| crystal | symmetry | system | expt. | method | remark | result |
|---|---|---|---|---|---|---|
| NbWS2Se2 | Cm | 2D sheet, 1 layer | - | rev-vdW-DF2 | - | DOS within ~0.2 eV of EF 0.555 states/eV per atom |
| HgZnSSe | P3m1 | (11-20) surface, 10.1 Å film | - | rSCAN | - | calculated minimum direct energy gap 1.386 eV |
| magnesium lithium phosphide MgLiP | P-62m | (10-10) surface, 22.7 Å film | - | GGA-PBEsol | - | conduction band minimum below the vacuum level 3.62 eV |
| cadmium mercury zinc sulfide CdHgZnS3 | P3m1 | - | - | GGA-PBEsol | - | elastic stiffness c13 47.39 GPa; elastic stiffness c33 115.6 GPa; elastic stiffness c44 17.45 GPa; Poisson's ratio (Hill) 0.360; longitudinal wave velocity of the polycrystalline aggregate 4.004 km s⁻¹; transverse elastic wave velocity in the polycrystal 1.871 km s⁻¹ |
| α-quartz SiO2(0001) surface | - | 10.9 Å film | bulk SiO2 (P42/mnm): optical gap = 8.75 eV (single crystal, 290 K, optical absorption threshold) | HSE06@PBE | - | calculated minimum direct energy gap 5.835 eV |
| aluminum sulfide Al2S3 | R-3c | - | Al2S3 (P61): band gap = 4.1 eV | WC | - | calculated E_gap 2.37 eV |
| Nb2S3Te | Pmn21 | 2D sheet, 1 layer | - | r²SCAN | doubtful | WF 5.88 eV |
| AlGa3Sb3As | Amm2 | - | - | r²SCAN+rVV10 | - | V/N 27.2 A^3/atom |
| β-Si3N4 | P63/m | (0001) surface, 4.4 Å film | - | GGA-PBEsol | - | avg. NN distance rNN 1.670 Å; distance between the top and bottom atomic planes of the slab 3.616 Å; shortest interatomic distance d_min 1.613 Å |
| potassium yttrium copper sulfide KY2CuS4 | Cmcm | Pd substitutional on Cu (PdCu), 1 in 4 | - | r²SCAN | - | calculated largest eigenvalue gap in the neighborhood of the Fermi level 1.035 eV; calculated energy gap between occupied and unoccupied states 0.000 eV |
| sodium sulfide Na2S | Fm-3m | (1 1 0) surface, 11.3 Å film | - | GGA-PBEsol | doubtful: it includes the strain energy of another functional's geometry | surface energy γ 0.43 J/m^2 |
| yttrium scandium nitride YScN2 | P4/mmm | (1 1 0) surface, 16.5 Å film | - | BLYP | doubtful: it includes the strain energy of another functional's geometry | surface energy γ 0.69 J/m^2 |
| bismuth sulfide BiS2 | C2/m | - | - | PBE0@PBE | - | calculated minimum direct energy gap 2.424 eV |
| Ga5PAs4 | I-4 | Be substitutional on Ga (BeGa) (next to 3 As and 1 P), 1 in 15 | - | GGA-PBE | - | cell parameter a 8.966 Å; c-axis lattice parameter 5.627 Å; ⟨d⟩ from the doped site to its 4 NNs 2.272 Å; relative change in volume per atom -2.113 % |
| lanthanum rhodium antimonide LaRhSb | P-62m | - | - | GGA-PBE | - | DOS within ~0.4 eV of EF 0.497 states/eV per atom |
| AlB2-type ZrB2(11-20) surface | P6/mmm | 6.3 Å film | - | r²SCAN | - | avg. NN distance rNN 2.001 Å; distance between the top and bottom atomic planes of the slab 4.936 Å; shortest interatomic distance d_min 1.733 Å |